DFT results

Sr3CaNi2O6 (Cm)
functional: PBE+U
volume: 14 Å³ per atom

NaF (sodium fluoride) (#225), on the lattice of AgF
functional: PET-OMat-S (machine-learned potential)
remark: without LO-TO splitting
highest zone-center phonon frequency: 113 cm⁻¹
observed: unstrained NaF (rock-salt, Fm-3m): zone-centre TO phonon = 239 cm⁻¹ (neutron scattering)

InTaP2O (C2/m), at 12 GPa
functional: DFT-PBEsol
remark: doubtful
density of states within about 0.2 eV of the Fermi level: 0.073 states/eV per atom

Li3As (P63/mmc), on the lattice of Li3Sb
functional: HSE06@PBE
calculated smallest direct gap: 1.634 eV

NiO (nickel oxide) (#225), +0.8% biaxial strain in the (110) plane
functional: DFT (r2SCAN)
remark: not the ground state
net magnetic moment: 1.0 μB per atom

Pb2ZrTiO6 (PZT 50/50) (#123)
functional: DFT-PBEsol
calculated band gap: 1.6 eV

Eu2Y4Ag5Ga17 (C2/m)
functional: PBE+U
net magnetic moment: 0.0 μB per atom

CdZn2SeTe2 (Cm), -2.4% biaxial strain in the (010) plane
functional: Stillinger-Weber (force field)
volume: 27 Å³ per atom

HgTe (mercury telluride) (#194)
functional: DFT-PBEsol
formation energy: 0.0 eV per atom
observed: HgTe (F-43m): formation enthalpy = -33.9 kJ/mol (298 K)

MgZnSi2O6 (#15), +1.5% shear strain between [100] and [010]
functional: DFT-PBEsol
remark: doubtful
hole mass (harmonic mean over directions): 4.766 m_e

CuTaTe3 (#38)
functional: PET-OMAD-S (machine-learned potential)
remark: without LO-TO splitting
highest zone-center phonon frequency: 192 cm⁻¹

Ag2NiSn (#225)
functional: DFT (r2SCAN)
remark: doubtful: it includes the strain energy of another functional's geometry
formation energy: 0.2 eV per atom

LaAlO3 (lanthanum aluminate) (#140), +3% biaxial strain in the (001) plane, other dimensions held
functional: DFT-PBE
lowest optical phonon at the zone centre (negative if imaginary): -83.80 cm⁻¹
mean electronic relative permittivity: 4.708
long-wavelength refractive index (mean over directions): 2.170
birefringence (extraordinary less ordinary index): 0.033
observed: unstrained LaAlO3 (R-3c): refractive index = 2 (single crystal, at 611 nm); unstrained LaAlO3 (phase not stated): electronic permittivity = 4

NbReSSe3 (#156)
functional: PBE+D3(BJ)
formation energy: -0.6 eV per atom

CaZn3O4 (I-42m), +1% uniaxial strain along [100]
functional: GLLB-SC
mean electron effective mass: 0.34 electron masses

Pb3CdSn2Te6 (Cmmm)
functional: MS2
calculated band gap: 0.0 eV

BaPbP (#187), on the lattice of SrPbP
functional: AM05
density of states within about 0.2 eV of the Fermi level: 0.402 states/eV per atom
mean Fermi velocity: 5.969 10⁵ m/s

AuNiPdGe (#156)
functional: DFT-PBEsol
density: 12.30 g/cm³
mean distance to the nearest neighbour: 2.520 Å
lattice constant a: 2.876 Å
lattice constant c: 8.191 Å
mean distance from the Ge site to its 3 nearest neighbours: 2.341 Å

MnCoPd3Pt3 (#25), on the lattice of MnCoPd3Fe3
functional: PW91
density of states within about 0.2 eV of the Fermi level: 1.077 states/eV per atom
spin polarisation near the Fermi level: -28.63 %
largest spin moment on one atom: 3.743 μB

In3GaSe4 (#156), -2% biaxial strain in the (10-10) plane
functional: PBE+D3(BJ)
remark: doubtful: the gap is so narrow that the bands may be inverted
mean electron effective mass: 0.05 electron masses

cubic perovskite calcium titanate
functional: GW (G0W0@LDA)
calculated smallest direct gap: 3.883 eV
observed: CaTiO3 (orthorhombic perovskite, Pnma): smallest direct gap = 3.5 eV (Gamma-Gamma, approximate)

anatase-type tin dioxide
functional: DFT-PBEsol
volume: 14 Å³ per atom
observed: SnO2 (P42/mnm): volume = 11.91 Å³/atom (diffraction)

BaAl2Te4 (#97)
functional: GW (G0W0@PBE)
calculated smallest direct gap: 2.661 eV

Ba2PbSnO6 (Fm-3m)
functional: DFT-PBEsol
lowest optical phonon at the zone centre (negative if imaginary): -131.9 cm⁻¹

BaFe2S3 (#63), +1.5% uniaxial strain along [100]
functional: DFT-PBE
remark: doubtful
longest distance from Fe to its first shell of neighbours: 2.175 Å
mean transverse strain: -0.404 %

Pd2Si (palladium silicide) (#194), at 16 GPa
functional: DFT-PBE
density of states within about 0.2 eV of the Fermi level: 0.419 states/eV per atom

HgZnTe2 (#160), on the lattice of CdZnTe2
functional: PBE0
calculated band gap: 1.6 eV

GeSi2O6 (#21), +0.5% uniaxial strain along [100]
functional: MACE-MPA-0 (machine-learned potential)
energy relative to the unstrained cell: 0.146 meV/atom
uniaxial stress, positive in tension: 0.633 GPa

InScO3 (#161)
functional: DFT (LDA)
mean electron effective mass: 0.40 electron masses

Mo2Cu (#164)
functional: DFT-PBEsol
density of states within about 0.4 eV of the Fermi level: 0.932 states/eV per atom

TaVSi4 (#3)
functional: PET-OMat-S (machine-learned potential)
formation energy: -0.5 eV per atom

NiCuCd3P10 (#160)
functional: DFT-PBE
largest spin moment on one atom: 0.000 μB